Computed values

| Crystal | Space group | lab value | Theory | Calculated band gap [eV] |
|---|---|---|---|---|
| CsCuHfTe3 | Cmcm | - | r²SCAN+rVV10 | 0.00 |
| SiICl | C2/m | - | DFT-HSE06 | 2.04 |
| Rb2AtI6Br | P1 | - | r²SCAN+rVV10 | 1.64 |
| Pb(SCN)2 | C2/c | - | DFT-HSE06 | 3.41 |
| BaCa2Ti2H14 | I4/mmm | - | DFT-HSE06 | 2.30 |
| LaF3 | Pmmn | LaF3 (P-3c1): band gap = 11.2 eV (at an unstated temperature) | DD-r²SCANH with spin-orbit coupling | 11.15 |
| SrAg2In | Pmma | - | DFT-r2SCAN | 0.00 |
| Hg(NH2)Br | Pmma | - | DFT-HSE06 | 3.30 |